Computed values

eta-AuSn4 (Ccce)
functional: PET-MAD-S 1.6 (machine-learned potential)
volume: 26 Å³ per atom
experimental value: AuSn4 (Aea2): volume 24.84 Å³/atom (diffraction)

Y2GaN3 (Cm)
functional: TPSS
volume: 15 Å³ per atom

Th5Sn3 (P63/mcm)
functional: r²SCAN
volume: 31 Å³ per atom
experimental value: volume 30.53 Å³/atom (diffraction)

Sr2ZrSnO6 (I4/m), (100)-plane biaxial strain: -0.8%
functional: rigid-ion Morse (force field)
volume: 14 Å³ per atom

CuBiSCl2 (Cmcm), +2% uniaxial strain along [100]
functional: LDA
volume: 20 Å³ per atom
experimental value: unstrained CuBiSCl2 (Cmcm): volume 21.81 Å³/atom (diffraction)

HfSi3C4 (P3m1), under an applied pressure of 15 GPa
functional: r²SCAN
volume: 11 Å³ per atom

MoSSe (P-3m1)
functional: r2SCAN+rVV10
volume: 19 Å³ per atom

ordered Sc0.8Ga0.2N (I4/mmm)
functional: GGA-PBE
volume: 11 Å³ per atom

Cu2ZnTiSe4 (I-42m)
functional: r²SCAN
volume: 22 Å³ per atom

ordered Ge0.75Si0.25O2 (Cc)
functional: rigid-ion Morse (force field)
volume: 9 Å³ per atom

ordered SnS0.5Te0.25Se0.25 (Pm)
functional: r2SCAN+rVV10
volume: 27 Å³ per atom

InCuO (C2/c), under an applied pressure of 10 GPa
functional: GGA-PBEsol
volume: 15 Å³ per atom

Li2MnNiF7 (Imma)
functional: PBE+U
volume: 12 Å³ per atom

cadmium(II) fluoride (P42/mnm)
functional: SevenNet-l3i5 (machine-learned potential)
volume: 16 Å³ per atom
experimental value: CdF2 (Fm-3m): volume 13.03 Å³/atom (diffraction)

ordered GaP0.5As0.5 (P3m1), ordered P3m1 structure with 17% unlike-atom pairs
functional: LDA
volume: 21 Å³ per atom

HfMoN2 (P-6m2)
functional: GGA-PBE
volume: 11 Å³ per atom

PbTi2NbO6 (R32)
functional: SevenNet-l3i5 (machine-learned potential)
volume: 12 Å³ per atom

NaGaF4 (I-4m2)
functional: revPBE
volume: 15 Å³ per atom

Pd5Ge2Si3 (C2/m), at 4 GPa
functional: GGA-PBEsol
volume: 15 Å³ per atom

monoclinic dicopper tin trisulfide, (001)-plane biaxial strain: -1.2%
functional: GGA-PBE
volume: 20 Å³ per atom
experimental value: unstrained Cu2SnS3 (Cc): volume 20.06 Å³/atom (293 K, diffraction)

ordered Ga0.2Al0.8As (Imm2), uniaxial [001] strain of -0.5%
functional: GGA-PBE
volume: 24 Å³ per atom

FeOCl-type titanium nitride bromide
functional: PBE+D3(BJ)
volume: 18 Å³ per atom
experimental value: volume 18.26 Å³/atom (diffraction)

LaYAl2O6 (I-42m), (001)-plane biaxial strain: +0.8%
functional: GGA-PBEsol
volume: 11 Å³ per atom

ScIn2AlO6 (R3), uniaxial [0001] strain of +1%
functional: MACE-MPA-0 (machine-learned potential)
volume: 12 Å³ per atom

Pd2CoNiGe2Si2 (Pm)
functional: GGA-PBE
volume: 14 Å³ per atom

SnZrO3 (R3m), -1% biaxial strain in the (0001) plane
functional: PBE+D3(BJ)-ATM
volume: 15 Å³ per atom

SnSe2 (Fd-3m)
functional: SCAN
volume: 27 Å³ per atom
experimental value: SnSe2 (P-3m1): volume 25.74 Å³/atom (diffraction)

ordered W0.875Mo0.125 (C2/m), uniaxial [010] strain of +0.8%
functional: SevenNet-l3i5 (machine-learned potential)
volume: 16 Å³ per atom

Ca2ScNbO6 (P4/mmm)
functional: SevenNet-0+D3(BJ) (machine-learned potential)
volume: 13 Å³ per atom

Hf2TiCN2 (P3m1), (11-20)-plane biaxial strain: -0.5%
functional: GGA-PBE
volume: 11 Å³ per atom

AgCu2Al (Cmmm)
functional: GGA-PBE
volume: 14 Å³ per atom

Fe5Ni3 (Cmmm), +2.4% biaxial strain in the (100) plane
functional: SevenNet-l3i5 (machine-learned potential)
volume: 12 Å³ per atom